Compound	Space group	System	Functional	Remark	Result	observed
antifluorite Li<sub>2</sub>S	-	-	HSE06@PBE	-	calculated smallest direct gap 5.407 eV	-
HfTaS2Se2	-	sheet	DFT-HSE06	doubtful: a missing or small moment may come from starting with too little spin, or none	calculated gap between filled and empty levels 0.000 eV	-
sulphotsumoite (Bi<sub>3</sub>Te<sub>2</sub>S)	-	Bi-site Al (next to 3 S), 1 of 18 replaced	HSE06+D3(BJ)	-	calculated gap between filled and empty levels 0.066 eV	-
IrPS<sub>3</sub>Se	P-1, no. 2	Se-site As, 1 of 6 replaced	HSE06+D3(BJ)	-	calculated widest gap near the Fermi level 1.716 eV; calculated gap between filled and empty levels 0.000 eV	-
Nb2RhS6	C2/m	-	rVV10	without LO-TO splitting	highest zone-center phonon frequency 372 cm-1	-
AgCuAl3	P-3m1	In substituting for Ag, 1 in 8	r2SCAN+SOC	-	density of states within about 0.4 eV of the Fermi level 0.294 states/eV per atom	-
Al<sub>2</sub>Ga<sub>5</sub>P<sub>4</sub>Sb<sub>3</sub>	Cm, no. 8	neutral Al antisite on the Ga site (site 4 of 5), 42-atom simulation cell, with respect to the elemental phases	PET-OMat-S (machine-learned potential)	-	formation energy -0.08 eV	-
YHfN2	R-3m	(11-20) surface, 9.8 Å film	r2SCAN+SOC	doubtful	density of states within about 0.2 eV of the Fermi level 0.372 states/eV per atom	-
(10-10) InPdPtLa surface	P6<sub>3</sub>mc, no. 186	8.0 Å thick film	optB86b-vdW	-	work function 3.68 eV	-
L12 Co<sub>3</sub>Ta	Pm-3m, no. 221	Ta-site Mn, 1 of 8 replaced	r2SCAN+rVV10	doubtful: it includes the strain energy of another functional's geometry	substitution energy 0.38 eV	-
ScYCS	R3m, no. 160	C-site Si, 1 of 13 replaced	r2SCAN+rVV10	-	substitution energy 1.27 eV	-
(001) Sn<sub>6</sub>Ni<sub>4</sub>Y surface	I-42m, no. 121	4.6 Å thick film	HSE12s	-	work function 4.37 eV	-
(0001) hexagonal close-packed Ba surface	-	3.6 Å thick film	DFT-PBEsol	-	work function 2.27 eV	Ba (Im-3m): work function = 2.5 eV (approximate value, photoelectric)
GeSeTe	Pmm2, no. 25	nanosheet, 2-layer-thick film	rVV10	-	density of states within about 0.2 eV of the Fermi level 0.386 states/eV per atom	-
MgCdZnO3	C2/m	neutral Cd-on-Mg antisite, 36-atom cell, from the pure elements	vdW-DF3-opt1	doubtful: it includes the strain energy of another functional's geometry	formation energy 3.56 eV	-
Cu<sub>2</sub>O	Cmcm, no. 63	-	r2SCAN+D4	-	volume 12.8 Å³/atom	Cu2O (Pn-3m): volume = 12.97 Å³/atom (diffraction)
MoPt5	Cmmm	(010) surface, 11.8 Å film	DFT-r2SCAN	-	density of states within about 0.2 eV of the Fermi level 1.214 states/eV per atom	-
In<sub>2</sub>ZnPd<sub>2</sub>	P4/mbm, no. 127	-	PET-OMAD-S (machine-learned potential)	doubtful: it relaxed to a cell whose proportions differ from the given one's by over 8%	volume 17.7 Å³/atom	-
CuBSSe	I2<sub>1</sub>2<sub>1</sub>2<sub>1</sub>, no. 24	B-site Al, 1 of 10 replaced	SevenNet-0+D3(BJ) (machine-learned potential)	-	substitution energy -1.18 eV	-
PbZrO3	P21/c	neutral O vacancy (next to 3 Zr), 40-atom cell, from the pure elements	DFT-HSE06	-	formation energy 6.14 eV	-
TiWHf<sub>2</sub>O<sub>8</sub>	Imm2, no. 44	-	PET-OMat-S (machine-learned potential)	-	lowest optical phonon at the zone centre (negative if imaginary) -321.4 cm⁻¹	-
PuB2C	R-3m	neutral B vacancy, 24-atom cell	DFT-PBEsol	-	largest shift of a host atom 0.217 Å	-
(100) Co<sub>7</sub>V<sub>3</sub> surface	C2/m, no. 12	6.2 Å thick film	r2SCAN+rVV10	doubtful	work function 4.15 eV	-
CdCu<sub>2</sub>SiS<sub>4</sub>	Pmn2<sub>1</sub>, no. 31	Cd-site Nb, 1 of 4 replaced	DFT-r2SCAN	-	substitution energy 1.70 eV	-
(110) VYbO<sub>4</sub> surface	I4<sub>1</sub>/amd, no. 141	7.4 Å thick film	DFT-r2SCAN	doubtful; 4f levels left out	ionization energy 7.92 eV	-
Sn<sub>4</sub>Au<sub>3</sub>Ag<sub>3</sub>Sb<sub>4</sub>	P-1, no. 2	-	DFT-PBEsol	-	volume 23.8 Å³/atom	-
Sn<sub>4</sub>CuAu<sub>2</sub>Co	P2/m, no. 10	Cu-site Pt, 1 of 4 replaced	vdW-DF	doubtful: it includes the strain energy of another functional's geometry	substitution energy -0.96 eV	-
VPt3	Pm-3m	Cr substituting for V, 1 in 8	DFT-r2SCAN	-	density of states within about 0.4 eV of the Fermi level 0.906 states/eV per atom; spin polarisation near the Fermi level 54.72 %; net spin moment of the cell 12.75 μB; largest spin moment on one atom 3.457 μB	-
ScBi2AlO6	No. 14	(010) surface, thickness t = 8.4 Å	DFT-PBEsol	-	surface energy 0.99 J/m2	-
Nb<sub>3</sub>Sc<sub>6</sub>Li<sub>2</sub>NaN<sub>12</sub>	Fmm2, no. 42	-	MACE-MPA-0 (machine-learned potential)	-	bulk modulus 165 GPa	-
Ba3SiO5	P-43m	Sb substituting for Si, 1 in 4	OFR2	doubtful: it includes the strain energy of another functional's geometry	substitution energy 6.38 eV	-
PtSeTe	P3m1, no. 156	neutral Pt antisite on the Se site, 27-atom simulation cell, with respect to the elemental phases	r2SCAN+rVV10	doubtful	formation energy 0.47 eV	-